alpha-quartz SiO2: theory against experiment

Cohesive energy
- calculated, the RPA on formation and cohesion (on r2SCAN's orbitals): 6.18 eV/atom
- calculated, PBE: 6.38 eV/atom
- calculated, diffusion Monte Carlo on cohesion (with LDA's fixed nodes): 6.5 eV/atom
- calculated, r2SCAN: 6.47 eV/atom
- measured: 1857 kJ/mol, or 6.416 eV per atom (α-quartz, 298 K, atomisation enthalpy at 25 °C)
- measured: 446 kcal/mol, or 6.45 eV per atom (quartz, 298 K)
- measured: 6.41 eV per atom (α-quartz)

Shear modulus
- calculated, PBE: 42.03 GPa
- calculated, SevenNet-0 (machine-learned potential): 43.34 GPa
- calculated, rev-vdW-DF2: 41.84 GPa
- calculated, Vashishta (force field): 27.38 GPa
- calculated, PBEsol: 34.87 GPa
- calculated, BKS (force field): 41.39 GPa
- calculated, r2SCAN: 44 GPa
- calculated, MACE-MPA-0 (machine-learned potential): 42.49 GPa
- calculated, rigid-ion Morse (force field): 40.8 GPa
- calculated, CHGNet 0.3.0 (machine-learned potential): 37.78 GPa
- calculated, PET-OMat-S (machine-learned potential): 42.82 GPa
- calculated, PET-OMAD-S (machine-learned potential): 39.98 GPa
- calculated, PBE+D3(BJ): 42.5 GPa
- calculated, non-SCC DFTB (tight binding): 35.27 GPa
- measured: 45 GPa (quartz, isotropic polycrystalline average)
- measured: 44.3 GPa (295 K, Voigt-Reuss-Hill average of measured elastic constants)
- measured: 45.6 GPa (quartz, isotropic polycrystalline average)

Lattice constant c
- calculated, PBEsol: 5.452 Å
- calculated, PBE: 5.512 Å
- calculated, r2SCAN: 5.421 Å
- measured: 5.41 Å (quartz, powder, natural mineral in iron ore, XRD Rietveld refinement)
- measured: 5.404 Å (quartz (low, below 573 C))